[r²SCAN] cesium silver gold oxide (Cs6AgAuO2) (P-6m2, no. 187): mean electronic relative permittivity = 4.498, long-wavelength refractive index (mean over directions) = 2.121
[GGA-PBEsol] gold silver fluoride (AuAgF6) (R-3, no. 148) (remark: doubtful): mean electronic relative permittivity = 14.25, long-wavelength refractive index (mean over directions) = 3.775
[LDA] barium zirconium nitride (BaZrN2) (I-42d, no. 122): mean electronic relative permittivity = 6.922, long-wavelength refractive index (mean over directions) = 2.631, birefringence (extraordinary less ordinary index) = -0.139
[LDA] RhAsTe (P213) (remark: doubtful): mean electronic relative permittivity = 24.36, long-wavelength refractive index (mean over directions) = 4.936
[r2SCAN+D3(BJ)] Be2Na2SbAs (P-3m1, no. 164), superlattice, 2/2 stacking: mean electronic relative permittivity = 8.014, long-wavelength refractive index (mean over directions) = 2.831
[GGA-PBEsol] magnesium zinc oxide (MgZn7O8) (P3m1, no. 156), (0001) plane strained biaxially by +1.5% (remark: doubtful): mean electronic relative permittivity = 4.772, long-wavelength refractive index (mean over directions) = 2.185
[GGA-PBEsol] ZnCdMg2SeS3 (Pm, no. 6): mean electronic relative permittivity = 5.311, long-wavelength refractive index (mean over directions) = 2.304
[r²SCAN] cesium vanadium chloride (CsVCl6) (R-3, no. 148) (remark: doubtful): mean electronic relative permittivity = 4.417, long-wavelength refractive index (mean over directions) = 2.102
[r2SCAN+D4] Li2ZnSiS4 (Pmn21): mean electronic relative permittivity = 4.333, long-wavelength refractive index (mean over directions) = 2.082
[r²SCAN] SrH4O2BrCl (Cm, no. 8): mean electronic relative permittivity = 2.357, long-wavelength refractive index (mean over directions) = 1.535
[HLE16] In2H2O2SeS (Pm, no. 6): mean electronic relative permittivity = 4.038, long-wavelength refractive index (mean over directions) = 2.010
[GGA-PBEsol] indium sulfide (In2S3) (C2/m, no. 12), (001) plane strained biaxially by +1% (remark: doubtful): mean electronic relative permittivity = 8.415, long-wavelength refractive index (mean over directions) = 2.901 [expt.: In2S3 (γ, P-3m1): refractive index 2.84 (300 K, Sb-doped); unstrained In2S3 (I41/amd): electronic permittivity 6.5]
[r²SCAN] Mg3BeSeTeS2 (Cm, no. 8): mean electronic relative permittivity = 4.577, long-wavelength refractive index (mean over directions) = 2.139
[r2SCAN+D3(BJ)] barium lanthanum oxide (Ba3La4O9) (R3, no. 146): mean electronic relative permittivity = 3.965, long-wavelength refractive index (mean over directions) = 1.991, birefringence (extraordinary less ordinary index) = -0.013
[GGA-PBEsol] cesium rubidium potassium sulfide (Cs2RbKS2) (P-4m2, no. 115): mean electronic relative permittivity = 3.441, long-wavelength refractive index (mean over directions) = 1.855, birefringence (extraordinary less ordinary index) = 0.000
[r2SCAN+D3(BJ)] LuYGe2O7 (C2, no. 5) (remark: doubtful: the cells may differ in a second way, such as a distortion that only some of them made, so their differences needn't come from the stated change): mean electronic relative permittivity = 3.323
[r2SCAN+D3(BJ)-ATM] barium calcium gallium oxide (BaCaGa4O8) (Imm2, no. 44): mean electronic relative permittivity = 3.317, long-wavelength refractive index (mean over directions) = 1.821
[r2SCAN+D3(BJ)-ATM] cadmium magnesium telluride (CdMg3Te4) (R3m, no. 160): mean electronic relative permittivity = 5.493, long-wavelength refractive index (mean over directions) = 2.344, birefringence (extraordinary less ordinary index) = -0.022
[GGA-PBEsol] Mg2Ge2P3Bi (C2, no. 5) (remark: doubtful): mean electronic relative permittivity = 13.22, long-wavelength refractive index (mean over directions) = 3.636
[GGA-PBEsol] AgZn3InS5 (P1) (remark: doubtful): mean electronic relative permittivity = 6.728, long-wavelength refractive index (mean over directions) = 2.594 [expt.: AgZn3InS5 (phase not stated): refractive index 2.31 (at 1064 nm, in the basal plane, 298 K)]
[r2SCAN+D4] magnesium nitride (Mg3N2) (R-3c, no. 167): mean electronic relative permittivity = 5.369, long-wavelength refractive index (mean over directions) = 2.317 [expt.: Mg3N2 (Ia-3): refractive index 2.3 (film, at 886 nm, spectroscopic ellipsometry)]
[r²SCAN] BiIn2Pt4Ti4Sb (I-4, no. 82), uniaxial [110] strain of +4.5% (remark: doubtful): mean electronic relative permittivity = 20.97, long-wavelength refractive index (mean over directions) = 4.579
[r2SCAN+D3(BJ)-ATM] Cu2Ga2STe3 (C2) (remark: doubtful): mean electronic relative permittivity = 10.79, long-wavelength refractive index (mean over directions) = 3.285
[GGA-PBEsol] SbAlO3 (R3m, no. 160): mean electronic relative permittivity = 5.342, long-wavelength refractive index (mean over directions) = 2.311, birefringence (extraordinary less ordinary index) = -0.145
[AK13] In2Na2Se3Te (C2, no. 5): mean electronic relative permittivity = 4.289, long-wavelength refractive index (mean over directions) = 2.071
[r2SCAN+D3(BJ)-ATM] Li3H3I2ClBr3 (Cm), +1% biaxial strain in the (001) plane: mean electronic relative permittivity = 2.784, long-wavelength refractive index (mean over directions) = 1.669
[r2SCAN+D3(BJ)] GaInMg4Sb2N8 (Pm, no. 6): mean electronic relative permittivity = 5.319, long-wavelength refractive index (mean over directions) = 2.306
[r2SCAN+D3(BJ)-ATM] CdBeSSe (P3m1): mean electronic relative permittivity = 5.703, long-wavelength refractive index (mean over directions) = 2.388
[GGA-PBEsol] RbNaAsH (P3m1) (remark: doubtful): mean electronic relative permittivity = 5.502, long-wavelength refractive index (mean over directions) = 2.346
[GGA-PBEsol] MgSr5Se4S2 (C2/m, no. 12): mean electronic relative permittivity = 5.441, long-wavelength refractive index (mean over directions) = 2.333
[HLE16] intermetallic BaSrAgBi (F-43m, no. 216) (remark: doubtful): mean electronic relative permittivity = 25.34, long-wavelength refractive index (mean over directions) = 5.034
[GGA-PBEsol] rubidium cadmium zinc oxide (Rb2CdZn2O4) (C2/m, no. 12) (remark: doubtful): mean electronic relative permittivity = 4.115, long-wavelength refractive index (mean over directions) = 2.029